Ca4AsPO [I4mm] by vdW-DF => formation energy from the elements -1.93 eV/atom
In3Ga2P5 [R3m] by SG4 (remark: doubtful: it includes the strain energy of another functional's geometry) => formation energy from the elements -0.20 eV/atom
ZrMo2C2 [Immm] by HSE06 => formation energy from the elements -0.43 eV/atom
Pb2CuO2F2 [I4/mmm] by LDA => formation energy from the elements -1.70 eV/atom
Zr3Ti3Mn2CoPd3 [Cmm2] by LDA (remark: doubtful: it includes the strain energy of another functional's geometry) => formation energy from the elements -0.45 eV/atom
BaAg2VS4 [I222] by r2SCAN => formation energy from the elements -1.09 eV/atom
CaCdAsCl [R-3m] by rVV10 => formation energy from the elements -1.33 eV/atom
CuAgHgSiTe4 [I-4] by OFR2 => formation energy from the elements -0.11 eV/atom
HfSn2S6 [R-3] by HSE06+D3(BJ) => formation energy from the elements -0.98 eV/atom
AlB3N3Sb [Cm] by HSE06 (remark: doubtful: it includes the strain energy of another functional's geometry) => formation energy from the elements -0.40 eV/atom
dolomite CaMgC2O6 by RPA@r²SCAN => formation energy from the elements -2.34 eV/atom [experiment: formation enthalpy = -2324 kJ/mol (powder, 298.15 K, HCl solution calorimetry)]
MnHfN2 [P3m1] by LDA => formation energy from the elements -1.30 eV/atom
CaZn2GeSi [I-4m2] by PBEsol => formation energy from the elements -0.26 eV/atom
InB3N3P [R3m] by LDA => formation energy from the elements -0.39 eV/atom
Ce2O2Te [P-3m1] by MACE-MPA-0 (machine-learned potential) => formation energy from the elements -2.89 eV/atom
CaReF6 [R-3] by PBEsol (remark: doubtful: this method may have relaxed the cell to another structure than the given one) => formation energy from the elements -2.75 eV/atom
In4N2PSb [P3m1] by PBEsol => formation energy from the elements 0.17 eV/atom
MgZn5CdS7 [Cm] by MACE-MPA-0 (machine-learned potential) => formation energy from the elements -0.87 eV/atom
HgZn4Se4Te [Imm2] by PBEsol+D3(BJ) => formation energy from the elements -0.37 eV/atom
At2Br [C2] by rVV10 => formation energy from the elements -0.39 eV/atom
CaNiZn4 [P-6m2] by optPBE-vdW => formation energy from the elements -0.27 eV/atom
Ti4V2CN [P-3m1] by MS0 (remark: doubtful: it includes the strain energy of another functional's geometry) => formation energy from the elements -0.58 eV/atom
Ag3Al [P6_3/mmc] by r2SCAN => formation energy from the elements -0.03 eV/atom
MnFe3 [Pm-3m] by LDA (remark: doubtful: it includes the strain energy of another functional's geometry) => formation energy from the elements 0.52 eV/atom